First-principles data

B2AsSb (R3m) (+1.5% uniaxial strain along [0001], other dimensions held) was studied in PBEsol, where its average nearest-neighbor distance ⟨dNN⟩ equals 2.126 Å, its shortest B–neighbor distance in the first coordination shell equals 2.072 Å and its largest B–ligand distance in the first coordination shell equals 2.299 Å.

Within PBEsol, K3Li5S4 (P-43m) is found to have a formation enthalpy of -1.0 eV atom⁻¹.

Within PBEsol, AlB2-type TiB2 (P6/mmm, #191) (-4.5% biaxial strain in the (0001) plane) is found to have a (0001) out-of-plane strain of 2.186 %.

Within PBEsol, hexagonal diamond Si is found to have a θD from elastic constants of 620.5 K. When Si (cubic, Fd-3m) is measured, the Debye temperature is 645 K (single crystal).

Within PBEsol, NaAs3 (R-3m, #166) (remark: without LO-TO splitting) is found to have a highest-frequency Γ mode without LO–TO splitting of 342 cm⁻¹.

Within PBEsol, 2H-AlAgO2 (remark: doubtful) is found to have a direction-averaged hole mass mh (harmonic mean) of 3.496 mₑ.

Cu (+0.75% biaxial strain in the (001) plane) was studied in PBEsol, where its ρph(300 K) in the ab plane equals 1.682 μΩ cm, its ρph(300 K) along c equals 1.692 μΩ cm, its electron-phonon mass enhancement parameter λ equals 0.119 and its electron mean free path at 300 K equals 40.06 nm. Experiment gives unstrained Cu (Fm-3m) an electron–phonon coupling constant of 0.13 (average over Fermi surface). Experiment gives unstrained Cu (fcc, Fm-3m) a resistivity of 1.7 μΩ cm (298 K) and a resistivity of 1.72 μΩ cm (293 K).

Within revPBE, wurtzite CdS (P6_3mc, #186) is found to have a calculated minimum direct energy gap of 1.349 eV. Experiment gives it a band gap of 2.42 eV.

Within PW91, IrLaSi3 (I4mm, #107) (+1% biaxial strain in the (001) plane) is found to have a near-Fermi-level density of states (DOS, window half-width ≈ 0.2 eV) of 0.337 states/eV per atom, a strain energy of 2.484 meV/atom and a mean in-plane stress (negative in compression) of 2.021 GPa.

Within PBEsol, AlRu2Si (P4/mmm, #123) is found to have a near-Fermi-level density of states (DOS, window half-width ≈ 0.4 eV) of 0.391 states/eV per atom, a Voigt–Reuss–Hill shear modulus of 136.7 GPa, a VRH-averaged elastic modulus E of 348.1 GPa, a maximum zone-centre vibrational frequency of the computational cell of 392.5 cm⁻¹, a Hill-averaged Poisson ratio of 0.274 and a vL (polycrystal) of 7.193 km/s.

Within PET-OMAD-S (machine-learned potential), Ca2AsCl (R-3m, #166) is found to have a stiffness matrix element C44 of 24.80 GPa, a Hill-averaged Poisson ratio of 0.220, a vL (polycrystal) of 4.704 km/s, a transverse sound velocity vt of the polycrystalline aggregate of 2.819 km/s and a θD from elastic constants of 315.0 K.

zinc-blende GaSb (F-43m) (at 4 GPa) was studied in RPBE+D3, where its direction-averaged hole mass mh (harmonic mean) equals 0.089 mₑ. Experimentally, GaSb (F-43m) at ambient pressure has a hole mass of 0.06 m_e (smallest effective mass).

Al3PAs2 (I-4m2, #119) was studied in PBE, where its direction-averaged hole mass mh (harmonic mean) equals 0.267 mₑ.

Within PBE+D3, AuIn2 (Fm-3m) (+1.6% biaxial strain in the (001) plane, other dimensions held) is found to have a near-Fermi-level density of states (DOS, window half-width ≈ 0.2 eV) of 0.350 states/eV per atom, an average vF of 11.61 10⁵ m/s, a strain energy of 4.104 meV/atom and a mean in-plane stress (negative in compression) of 1.932 GPa.

Within LDA, ordered InP0.75Sb0.25 (I-42m, #121) (remark: doubtful: the gap is so narrow that the bands may be inverted) is found to have a CBM effective mass of 0.02 mₑ.

Within LDA, AlB2N3 (I-4m2, #119) (+1% biaxial strain in the (100) plane) is found to have a V/N of 7 Å3/atom.

chalcopyrite CuAlSe2 (I-42d) was studied in PBEsol, where its Voigt–Reuss–Hill shear modulus equals 29.48 GPa, its VRH-averaged elastic modulus E equals 77.98 GPa, its stiffness matrix element C11 equals 97.90 GPa, its stiffness matrix element C12 equals 59.70 GPa and its stiffness matrix element C13 equals 61.63 GPa.

tetragonal CsO2 (I4/mmm) was studied in MACE-MPA-0 (machine-learned potential), where its formation enthalpy equals -1.1 eV atom⁻¹. Experiment gives it a formation enthalpy of -141.46 kcal/mol for Cs2O4.

zinc-blende BeS (F-43m) was studied in PBE (remark: without LO-TO splitting), where its highest-frequency Γ mode without LO–TO splitting equals 557 cm⁻¹.

Within PBEsol, ScSe (Fm-3m, #225) (on the lattice of ScS) is found to have an electron-phonon mass enhancement parameter λ of 0.601 and an electron mean free path at 300 K of 4.459 nm.

AlBNAs (R3m, #160) was studied in HSE06, where its calculated energy band gap equals 1.0 eV.

Within PBEsol, scheelite-type MoSrO4 (I4_1/a, #88) is found to have a B0 of 72 GPa. Experimentally, it has a bulk modulus of 73 GPa.

lithium niobite (NbLiO2) was studied in LDA, where its V/N equals 9 Å3/atom. Experimentally, NbLiO2 (P63/mmc) has a volume of 9.66 Å³/atom (diffraction).

half-Heusler NiHfSi was studied in PBE (remark: without LO-TO splitting), where its highest-frequency Γ mode without LO–TO splitting equals 297 cm⁻¹.